LC-ωPBE predicts that orthorhombic SiC (space group Imm2) (-0.8% biaxial strain in the (100) plane) has a theoretical Eg of 6.40 eV. In experiments on unstrained SiC (4-layer polytype, P63mc), the band gap is 3.27 eV (optical). r²SCAN+SOC gives hexagonal ZnTa3B8 (space group P6/mmm) (on the lattice of MgTa3B8) a N(E) within ~0.4 eV of EF of 0.227 states/eV per atom. PBEsol predicts that orthorhombic Zr2Pd2LiAg (space group Amm2) (remark: doubtful: the cell and its end members may not have kept one structure) has an enthalpy of mixing ΔH_mix from the I4mm end members ZrPdAg and ZrPdLi of -18.64 meV/atom. LDA gives BaPtAu4 (space group Cmmm) (at 4 GPa) a N(E) within ~0.2 eV of EF of 0.267 states/eV per atom.